Calculated properties

1. hafnium titanium nitride (Hf$_2$TiN$_2$) (R$\bar{3}$m): rev-vdW-DF2 volume 13 Å³ per atom
2. Sc-Co-Sn compound ScCo$_2$Sn (Fm$\bar{3}$m): vdW-DF-C09 volume 14 Å³ per atom; vs measured: volume = 14.81 Å³/atom (diffraction)